Simulation summary

formula & space group & case & theory & remark & highest phonon wavenumber at q = 0 (without LO–TO splitting) [cm^-1] & observed \\
\hline
Ni2B & I4/mcm & - & HISS & without LO-TO splitting & 465 & - \\
AlLaTe2 & Pm & -3.6% uniaxial strain along [001], other dimensions held & LDA & without LO-TO splitting & 304 & - \\
PtIrNiMn & Pmmm & on the lattice of VNiIrPt & HISS & doubtful; without LO-TO splitting & 274 & - \\
HfRb2I6 & R-3 & - & rVV10 & without LO-TO splitting & 146 & - \\
orthorhombic AgCNS & - & -3% biaxial strain in the (001) plane & r2SCAN & without LO-TO splitting & 2178 & unstrained AgCNS (C2/c): highest zone-centre phonon 2150 cm⁻¹ (powder, Raman) \\
SnCsBr3 & I4/mcm & - & r2SCAN & without LO-TO splitting & 152 & - \\
Heusler ZrPd2Al & Fm-3m & +3% biaxial strain in the (001) plane & PBEsol & without LO-TO splitting & 270 & - \\
NiRh2HgC & P4/mmm & - & PBEsol & without LO-TO splitting & 453 & - \\
Hg2MgSe2Te & Cmc21 & - & PBEsol & without LO-TO splitting & 275 & - \\
Al3InP3Sb & Pmm2 & -1.5% biaxial strain in the (001) plane & r2SCAN & without LO-TO splitting & 440 & - \\
AlTlPAs & Cm & - & PET-OMat-S (machine-learned potential) & without LO-TO splitting & 397 & - \\
AgMgCsSe2 & Cmme & on the lattice of CsMgAgS2 & PBEsol & without LO-TO splitting & 358 & - \\
CsBrF2 & Pnnm & - & r2SCAN & without LO-TO splitting & 449 & - \\
Al3In2PAs4 & I-4m2 & - & LDA & without LO-TO splitting & 411 & - \\
MgPtCuTl & F-43m & - & PBEsol & without LO-TO splitting & 238 & - \\
Sr2MnO4 & I4/mmm & +2.4% biaxial strain in the (100) plane & SevenNet-l3i5 (machine-learned potential) & not the ground state; without LO-TO splitting & 490 & - \\